| compound | symmetry | system | theory | remark | result | observed |
|---|---|---|---|---|---|---|
| Ca7Sb3O2 | I4/mmm | - | HISS | - | mean atomic volume 24.3 Å^3/atom | - |
| Hf5ZrGa2O2 | Amm2 | - | HSE06 hybrid DFT | - | DOS near E_F (about ±0.2 eV) 0.387 states/eV per atom | - |
| LaInOSe2 | No. 129 | - | WC | doubtful: it includes the strain energy of another functional's geometry | E_form -1.82 eV atom⁻¹ | - |
| MgHgTe2 | No. 15 | - | SCAN+rVV10 | doubtful | CBM effective mass 0.36 m_e | - |
| Mg2SnSiN4 | I-42m | - | TPSS | - | hole effective mass (harmonic mean over directions) 1.359 m_e | - |
| Sc2GeO4 | No. 227 | 16 GPa | HSE06+BSE | - | binding energy E_bind of the lowest momentum-direct exciton 0.465 eV; 589 nm refractive index with excitonic contributions included 2.689 | - |
| InAl4P2As3 | No. 44 | lattice fixed to that of InGa4P2As3 | DFT (PBEsol) | - | theoretical energy band gap 0.87 eV | - |
| rock-salt SnSe | Fm-3m | at 2 GPa | TPSS | - | theoretical energy band gap 0.00 eV | SnSe (orthorhombic distorted rocksalt) at ambient pressure: band gap = 0.9 eV |
| CrTi2HfN4 | Cmmm | - | DFT (PBEsol) | - | cell length a 5.918 angstrom; lattice parameter b 8.479 angstrom; c-axis lattice parameter 3.048 angstrom; density ρ 8.299 g/cc; ⟨d_NN⟩ 2.098 angstrom; smallest first-neighbour distance of titanium 2.121 angstrom | - |
| Pt2Te | No. 194 | - | MS0 | - | theoretical energy band gap 0.00 eV | - |
| FePd6Ni | P4/mmm | - | TM | - | DOS near E_F (about ±0.2 eV) 1.131 states/eV per atom; spin polarization near E_F -49.17 %; maximum atom-resolved spin moment 3.267 μ_B | - |
| RuFeCoGa | No. 111 | - | v2-sregTM | - | DOS near E_F (about ±0.4 eV) 0.625 states/eV per atom; spin polarization near E_F 26.36 %; maximum atom-resolved spin moment 2.766 μ_B | - |
| BaLaPSe | R3m | on the lattice of SrLaPSe | DFT (PBEsol) | doubtful | hole effective mass (harmonic mean over directions) 0.569 m_e | - |
| La4Rh2Cu3Au | No. 8 | +1% (001) biaxial strain | DFT (PBEsol) | - | distance from La to its farthest first-shell neighbor 3.358 angstrom; strain perpendicular to the (001) plane -1.208 % | - |
| Li4B4TeSSe6 | No. 1 | - | HSE06 hybrid DFT | - | theoretical minimum direct band gap 2.716 eV | - |
| YZnSb | No. 194 | - | r2SCAN meta-GGA | - | density ρ 6.607 g/cc; ⟨d_NN⟩ 2.823 angstrom; cell length a 4.531 angstrom; c-axis lattice parameter 15.61 angstrom; avg. NN distance at the Sb site (3 neighbors) 2.687 angstrom | - |
| NbOBr3 | Aem2 | on the lattice of VOBr3 | r²SCAN+D3(BJ) | - | ⟨d_NN⟩ 2.180 angstrom; mean distance between the Nb site and its first-shell neighbors 1.775 angstrom | - |
| ReNi7 | No. 225 | - | SevenNet-0 (machine-learned potential) | - | G_VRH 68.91 GPa; Hill Young's modulus E_H 187.9 GPa; elastic stiffness coefficient c11 281.2 GPa; elastic stiffness coefficient c12 203.1 GPa; elastic stiffness coefficient c44 100.7 GPa; Poisson's ratio ν_H in the Hill approximation 0.363 | - |
| K5CoSeO2 | P4/mmm | - | HSE06 hybrid DFT | - | net spin moment 0.22 μ_B/atom | - |
| TaAg3 | No. 129 | - | r2SCAN meta-GGA | - | E_form 0.08 eV atom⁻¹ | - |
| TiNbMo3Al3 | No. 25 | - | DFT (PBEsol) | - | mean atomic volume 15.5 Å^3/atom | - |
| HgCd6Se5Te2 | No. 160 | - | PET-MAD-S 1.6 (machine-learned potential) | - | mean atomic volume 30.7 Å^3/atom | - |
| Hf | No. 166 | - | BEEF-vdW | - | mean atomic volume 22.5 Å^3/atom | Hf (P63/mmc): volume = 22.38 Å³/atom (diffraction) |
| ScTeCl | - | sheet | DFT (PBEsol) | doubtful | E_vac − E_VBM 5.40 eV | - |